formula	space group	case	method	remark	result	measured
Ca2CoWO6	P21/c	-	r2SCAN+U	-	average second-order on-site IFC of Ca atoms 123 N/m; average second-order on-site IFC of Co atoms 166 N/m; average second-order on-site IFC of W atoms 625 N/m; average second-order on-site IFC of O atoms 208 N/m	-
RbVP$_{2}$S$_{7}$	C2, No. 5	evaluated at temperature T = 300 K	r2SCAN+rVV10	-	phonon frequency at 50% of cumulative κ$_{lat}$ (grain size 100 nm) 53 cm^-1; phonon frequency at 90% of cumulative κ$_{lat}$ (grain size 100 nm) 255 cm^-1	-
MgAl$_{2}$Se$_{4}$	R$\bar{3}$m, No. 166	holes	HSE06+SOC	-	thermoelectric power at 600 K and a carrier density of 1e+18 cm⁻³ 594 μV/K; thermoelectric power at 600 K and a carrier density of 1e+19 cm⁻³ 397 μV/K; thermoelectric power at 600 K and a carrier density of 1e+20 cm⁻³ 212 μV/K; thermoelectric power at 600 K and a carrier density of 1e+21 cm⁻³ 106 μV/K	-
trigonal Se	P3121	-	r2SCAN+rVV10 and r2SCAN	-	maximum longitudinal piezoelectric coefficient e$_{33}$* 0.51 C/m2; highest longitudinal piezoelectric charge constant d 63.6 pC/N; max. shear d coefficient 131 pC/N; unsigned hydrostatic piezo coefficient d$_{h}$ 0.0 pC/N; largest longitudinal open-circuit electric field per unit uniaxial stress 423 mV m/N; maximum k_t² 11.7 %	-
Ta$_{2}$Co$_{2}$GaSb	I$\bar{4}$2d, No. 122	evaluated at temperature T = 300 K	r2SCAN	-	grain-interior phonon thermal conductivity parallel to a at 100 nm grain size 8.9 W/m·K; lattice thermal conductivity κ$_{L}$ of an individual 100 nm crystallite along the b axis 8.9 W/m·K; κ$_{L}$ along c in a single 100 nm grain 7.3 W/m·K	-
SrCu(SeO3)2	C2/c	-	r2SCAN	-	average volume per atom 15 Å^3/atom	volume 15.26 Å³/atom (diffraction)
WC-type tantalum(III) nitride	-	-	r2SCAN	-	frequency of the strongest Raman-active phonon 530 cm^-1	-
Gd$_{2}$Si$_{2}$O$_{7}$ (gadolinium disilicate)	P4$_{1}$2$_{1}$2, No. 92	evaluated at temperature T = 600 K	r2SCAN	-	grain-interior phonon thermal conductivity parallel to a at 100 nm grain size 1.9 W/m·K; lattice thermal conductivity κ$_{L}$ of an individual 100 nm crystallite along the b axis 1.9 W/m·K; κ$_{L}$ along c in a single 100 nm grain 2.2 W/m·K	-
AgNb2O6	P21/c	-	r2SCAN and HSE06	-	ε(0) 37	-
Sb$_{2}$Se$_{3}$ (diantimony triselenide)	P2$_{1}$/m, No. 11	holes	HSE06+SOC	-	thermoelectric power at 300 K and a carrier density of 1e+18 cm⁻³ 356 μV/K; thermoelectric power at 300 K and a carrier density of 1e+19 cm⁻³ 167 μV/K; thermoelectric power at 300 K and a carrier density of 1e+20 cm⁻³ 40 μV/K; thermoelectric power at 300 K and a carrier density of 1e+21 cm⁻³ 39 μV/K	-
LaSb5O12	R-3m	at 300 K	r2SCAN	-	grain-interior phonon thermal conductivity parallel to a at 100 nm grain size 3.9 W/m·K; lattice thermal conductivity κ$_{L}$ of an individual 100 nm crystallite along the b axis 3.9 W/m·K; κ$_{L}$ along c in a single 100 nm grain 2.2 W/m·K	-
Zr$_{5}$Te$_{4}$	I4/m, No. 87	-	r2SCAN	-	unscreened plasma energy ħω_pl 2.5 eV; ⟨v_F²⟩^(1/2) 0.30 ×10⁶ m/s; total density of states at E$_{F}$ (spin up + spin down) 0.67 per eV per atom; dimensionless electron–phonon coupling (EPC) strength λ 0.43; electron–phonon transport coupling constant λ$_{tr}$ 0.45; phonon energy ħω where cumulative λ$_{tr}$(ω) reaches λ$_{tr}$/2 15 meV	-
HfZrGa	Fmmm	-	r2SCAN	-	density of states at the Fermi energy including spin-orbit interaction 0.82 per eV per atom	-
MoSeS (molybdenum sulfoselenide)	P$\bar{3}$m1, No. 164	-	r2SCAN+rVV10 and r2SCAN	-	mean energy of the longitudinal polar phonons 35 meV	-
MgP	P4$_{2}$/mnm, No. 136	evaluated at temperature T = 300 K	r2SCAN	-	a-axis lattice thermal conductivity 12 W/m·K; b-direction phonon thermal conductivity k$_{ph}$ 12 W/m·K; lattice thermal conductivity along the c axis 15 W/m·K	-
NaTiP2O7	P21/c	-	HSE06	-	high-frequency relative permittivity 2.75; refractive index 1.66; birefringence 0.036; below-bandgap Fresnel reflectance 0.061; electronic polarizability volume 11.7 Å³ per formula unit	-
NaSrCrF$_{6}$	P2$_{1}$/c, No. 14	-	r2SCAN+U	-	average second-order on-site IFC of Na atoms 53 N/m; average second-order on-site IFC of Sr atoms 117 N/m; average second-order on-site IFC of Cr atoms 488 N/m; average second-order on-site IFC of F atoms 119 N/m	-
Sr$_{2}$Ti$_{7}$O$_{16}$	R$\bar{3}$, No. 148	evaluated at temperature T = 300 K	r2SCAN	-	median mean free path of heat carriers 5.2 nm; median speed of heat-carrying phonons 3.8 km/s; median phonon lifetime (heat-carrying modes) 1.7 ps	-
LaAlGe (lanthanum aluminum germanide)	I4$_{1}$md, No. 109	holes	r2SCAN+SOC	The undoped crystal's own electrons and holes change the coefficient by 10 μV/K or more up to 10²⁰ per cm³ at 300 K, up to 10²¹ at 600 K and up to 10²¹ at 900 K, and the second set's often at heavier doping and lower temperature too. Those values, of which some even have their sign reversed, hang on the overlap, and on giving electrons and holes the same relaxation time. r2SCAN can close a real gap. HSE06 gives these bands no gap	thermoelectric power at 300 K and a carrier density of 1e+18 cm⁻³ -7 μV/K; thermoelectric power at 300 K and a carrier density of 1e+19 cm⁻³ -5 μV/K; thermoelectric power at 300 K and a carrier density of 1e+20 cm⁻³ 21 μV/K; thermoelectric power at 300 K and a carrier density of 1e+21 cm⁻³ 43 μV/K	-
L12 MnZn$_{3}$	Pm$\bar{3}$m, No. 221	-	r2SCAN	-	rms vibrational amplitude of manganese along a single axis at T = 0 K 0.043 angstrom; rms vibrational amplitude of zinc along a single axis at T = 0 K 0.044 angstrom	-
NaAlI$_{4}$ (sodium aluminum iodide)	Pnma, No. 62	-	r2SCAN+rVV10	-	phonon cut-off frequency ν$_{max}$ 367 cm^-1; highest Γ-point LO phonon wavenumber 367 cm^-1; ⟨ω$_{ph}$⟩ 115 cm^-1; Debye temperature Θ$_{D}$ based on the mean phonon frequency ⟨ω⟩ 221 K; widest phononic band gap 163 cm^-1; zero-point energy (ZPE) 21.4 meV atom⁻¹	-
KLaSiS$_{4}$	P2$_{1}$, No. 4	evaluated at temperature T = 300 K	r2SCAN+rVV10	-	3rd-order/2nd-order force ratio in percent for thermal displacements with classical statistics 18; 4ph percentage of the scattering rate of heat-carrying modes 13; Wigner coherence term as a percentage of total κ$_{L}$ 18	-
YNiSi	Pnma, No. 62	-	r2SCAN	-	formation energy -0.8 eV atom⁻¹	-
SiAs$_{4}$Te$_{7}$	P$\bar{3}$m1, No. 164	-	r2SCAN+rVV10	has imaginary modes; without LO-TO splitting	ω$_{max}$(Γ) 253 cm^-1	-